| Crystal | Space group | Case | observed | Theory | Result |
|---|---|---|---|---|---|
| tetragonal Ti₂TaAl₃ | P4/mmm, no. 123 | - | - | LDA | energy of formation -0.36 eV/atom |
| berthierite (FeSb2S4) | Pnma | -1.2% biaxial strain in the (001) plane | - | PBE0 | calculated band gap 2.25 eV |
| tetragonal CrTiCN | P4/mmm, no. 123 | - | - | MACE-MPA-0 (machine-learned potential) | bulk modulus 254 GPa |
| 1T-tin diselenide | - | - | volume 25.73 Å³/atom (diffraction) | rev-vdW-DF2 | volume 26.9 Å³/atom |